{"compound": "cubic SrTiO3", "space_group": "#221", "system": "+4.5% shear strain between [001] and [110]", "method": "DFT (PBEsol)", "conduction-band effective mass [m0]": 0.53, "experimental value": "SrTiO3 (Pm-3m): electron mass = 1.8 mₑ (roughly, a density-of-states mass, at light doping, below 9 K, from the electronic specific heat, on Nb-doped single crystals)"}
{"compound": "Pd5AuCu8", "space_group": "Amm2", "method": "optB88-vdW", "cell volume per atom [Å³ per atom]": 14}
{"compound": "ScZrCoZn", "space_group": "P4mm", "method": "MACE-MPA-0 (machine-learned potential)", "enthalpy of formation [eV atom⁻¹]": -0.3}
{"compound": "ZrIrCo4", "space_group": "#216", "system": "+1% uniaxial strain along [001]", "method": "DFT (PBEsol)", "cell volume per atom [Å³ per atom]": 12}
{"compound": "TiCo7", "space_group": "#225", "method": "SevenNet-0 (machine-learned potential)", "longitudinal sound velocity v_l (polycrystalline) [km/s]": 5.428, "polycrystalline shear wave velocity [km/s]": 2.741, "Debye temperature from elastic constants [K]": 408.0}
{"compound": "LaPtSbO6", "space_group": "#149", "method": "TM", "enthalpy of formation [eV atom⁻¹]": -1.9}
{"compound": "FePt2Ga", "space_group": "I4/mmm", "system": "+2% uniaxial strain along [001], other dimensions held", "method": "PBEsol+DMFT", "highest long-lived on-site d-electron moment in the paramagnetic (PM) phase [μB]": 2.708, "largest unscreened (instantaneous) d-shell local moment [μB]": 2.862}
{"compound": "SrAg2SiS3Se", "space_group": "#1", "method": "MACE-MPA-0+D3(BJ) (machine-learned potential)", "remark": "without LO-TO splitting", "highest optical phonon frequency at Γ [cm^-1]": 497}
{"compound": "Ba2MoO5", "space_group": "#107", "method": "G0W0+BSE", "E_b (lowest direct exciton) [eV]": 1.931, "energy of the first bright exciton [eV]": 3.601, "refractive index at λ = 589 nm from the Bethe–Salpeter equation": 1.889}
{"compound": "MoWSi4", "space_group": "P4/nmm", "system": "+2% biaxial strain in the (001) plane", "method": "TM", "cell volume per atom [Å³ per atom]": 14}
{"compound": "HgPbF6", "space_group": "R-3", "method": "GW (G₀W₀@HSE06)", "calculated E_g^dir [eV]": 4.475}
{"compound": "Hf3PtSe8", "space_group": "P1", "system": "-3% biaxial strain in the (001) plane", "method": "HSE06+D3", "calculated E_g^dir [eV]": 0.996, "E_strain [meV atom⁻¹]": 10.64, "average in-plane normal stress (+ tensile, − compressive) [GPa]": -2.353}
{"compound": "C34H20F4O2", "space_group": "#2", "method": "r2SCAN+D3(BJ)", "longest C–X distance (X = first-shell neighbor) [Å]": 1.457}
{"compound": "Zr2B3", "space_group": "#63", "system": "+2% uniaxial strain along [001], other dimensions held", "method": "r2SCAN+SOC", "density of states N(E) averaged over approximately E_F ± 0.2 eV [states/eV per atom]": 0.357}
{"compound": "CS14", "space_group": "R-3m", "system": "at 6 GPa", "method": "HSE06+D3(BJ)", "remark": "without LO-TO splitting", "highest optical phonon frequency at Γ [cm^-1]": 1566}
{"compound": "Sc2In2SeS5", "space_group": "Cm", "method": "r2SCAN+D3(BJ)", "cell volume per atom [Å³ per atom]": 24}
{"compound": "C18H16Cl2N4Pd", "space_group": "#2", "system": "at 1.5 GPa", "method": "r2SCAN+D3(BJ)", "remark": "doubtful", "conduction-band effective mass [m0]": 8.02}
{"compound": "MgCdBeZnS4", "space_group": "I-4", "method": "r2SCAN meta-GGA", "conduction-band effective mass [m0]": 0.26}
{"compound": "Al3P2As", "space_group": "#156", "system": "at 2 GPa", "method": "optB88-vdW", "cell volume per atom [Å³ per atom]": 21}
{"compound": "SrNiSeO6", "space_group": "#149", "method": "r2SCAN meta-GGA", "cell volume per atom [Å³ per atom]": 12}
{"compound": "Ta2Mo4C3", "space_group": "C2/m", "system": "-0.8% biaxial strain in the (001) plane", "method": "r2SCAN meta-GGA", "longest C–X distance (X = first-shell neighbor) [Å]": 2.160, "strain component in the direction normal to (001) [%]": 0.668}
{"compound": "Bi2GeO5", "space_group": "#36", "system": "+1% biaxial strain in the (100) plane", "method": "r2SCAN meta-GGA", "conduction-band effective mass [m0]": 0.51}
{"compound": "H4MnSb3NS6", "space_group": "#146", "method": "DFT (PBEsol)", "softest optical mode frequency at q = 0 (negative if unstable) [cm^-1]": 70.71}
{"compound": "HfCuSn", "space_group": "#189", "method": "r2SCAN meta-GGA", "enthalpy of formation [eV atom⁻¹]": -0.2}